Computed values

Crystal  Space group  Case  Theory  Remark  Result  experimental value
Pb₂AlTaO₆  P4/mmm, #123  -  SevenNet-l3i5 (machine-learned potential)  without LO-TO splitting  highest-frequency Γ mode without LO–TO splitting 703 cm-1  -
Se  P3₁21, #152  -0.75% biaxial strain in the (0001) plane  PBE+D3(BJ)  -  mean atomic volume 24.0 A^3/atom  unstrained Se (P3121): volume 27.26 Å³/atom (diffraction)
SrZnSeTe  R3m  -  PET-OMat-S (machine-learned potential)  without LO-TO splitting  highest-frequency Γ mode without LO–TO splitting 153 cm-1  -
WMo₄C₅  Amm2, #38  -1.6% biaxial strain in the (001) plane  PBEsol  -  length of lattice vector a 2.765 angstrom; unit-cell edge length b 14.24 angstrom; lattice constant c 5.060 angstrom; calculated density 10.46 g/cm3; avg. NN distance rNN 2.159 angstrom; minimum distance from W to its nearest neighbors 2.158 angstrom  -
Ir₂CoNiSi₄  Pm, #6  +1.8% shear strain between [001] and [010]  PBE  doubtful  density of electronic states g(E) within roughly 0.2 eV on either side of the Fermi level 0.251 states/eV per atom  -
cubic ReO₃  Pm3̄m, #221  -1% uniaxial strain along [001]  PBEsol  -  calculated density 7.333 g/cm3; avg. NN distance rNN 1.875 angstrom; minimum distance from Re to its nearest neighbors 1.865 angstrom; distance from rhenium to the furthest atom in its first coordination sphere 1.885 angstrom; mean lateral strain ε_lat 0.083 %  unstrained ReO3 (cubic, Pm-3m): density 7.424 g/cm³ (293 K, X-ray density)
CoFeB  Ima2, #46  -  PBEsol  -  formation energy per atom -0.35 eV/atom  -
CoPtNi2Si4  Pm  -  PW91  -  calculated band-gap energy 0.00 eV  -
YNbO₄  P2/c, #13  +1.5% biaxial strain in the (010) plane, other dimensions held  PBEsol  -  calculated band-gap energy 3.32 eV  YNbO4 (C2/c): optical gap 4.4 eV (at an unstated temperature, from Tauc plots of transmittance, on a single crystal)
SnSiGe2  C2/m  +2% biaxial strain in the (001) plane, other dimensions held  vdW-DF-C09  -  calculated band-gap energy 0.00 eV  -
CoRu₃GeSi₃  Pm, #6  -  PBEsol  -  mean atomic volume 13.2 A^3/atom  -
Mg₃CdF₈  Cmcm, #63  -  PBE  -  mean atomic volume 12.7 A^3/atom  -
In₄Al₄NP₇  Cm, #8  -  SevenNet-0 (machine-learned potential)  -  mean atomic volume 22.0 A^3/atom  -
ZrCl4  P2/c  at 1.5 GPa  GLLB-SC  -  CBM effective mass 2.13 m0  -
ZrTi₄N₅  R3̄m, #166  +0.8% biaxial strain in the (10-10) plane  LAK  -  density of electronic states g(E) within roughly 0.2 eV on either side of the Fermi level 0.427 states/eV per atom; E_strain 2.466 meV atom⁻¹; half-trace of the in-plane stress tensor (compression negative) 4.300 GPa  -
CoFe₂O₄  Fd3̄m, #227  at 5 GPa  LDA  -  magnetic moment per atom 0.71 Bohr magnetons per atom  CoFe2O4 (spinel, Fd-3m) at ambient pressure: saturation moment per atom 0.529 μB
AlB2N3  R32  -  rev-vdW-DF2  -  calculated smallest valence-to-conduction band gap at the same k-point 1.316 eV  -
In₅AlAs₄P₂  Pmm2, #25  -  SevenNet-l3i5 (machine-learned potential)  -  mean atomic volume 27.5 A^3/atom  -
Zn₂SeTe  P3m1, #156  +2% uniaxial strain along [0001]  Stillinger-Weber (force field)  -  lowest zone-center optical phonon frequency (negative if imaginary) 75.82 cm-1  -
Ni₂Zn₂SbAs  P4mm, #99  -0.5% uniaxial strain along [001]  r2SCAN  -  density of electronic states g(E) within roughly 0.2 eV on either side of the Fermi level 0.388 states/eV per atom  -
Mn₂TlP₃  P6̄m2, #187  at 9 GPa  LDA  -  magnetic moment per atom 0.32 Bohr magnetons per atom  -
Ta2W3  C2/m  -  MACE-MPA-0 (machine-learned potential)  without LO-TO splitting  highest-frequency Γ mode without LO–TO splitting 178 cm-1  -
Al₂AsSb  P4/mmm, #123  at 2 GPa  r2SCAN  -  lowest zone-center optical phonon frequency (negative if imaginary) -58.91 cm-1  -
CdZn₃S₃Se  P3m1, #156  +1.5% biaxial strain in the (0001) plane  Stillinger-Weber (force field)  -  mean atomic volume 22.2 A^3/atom  -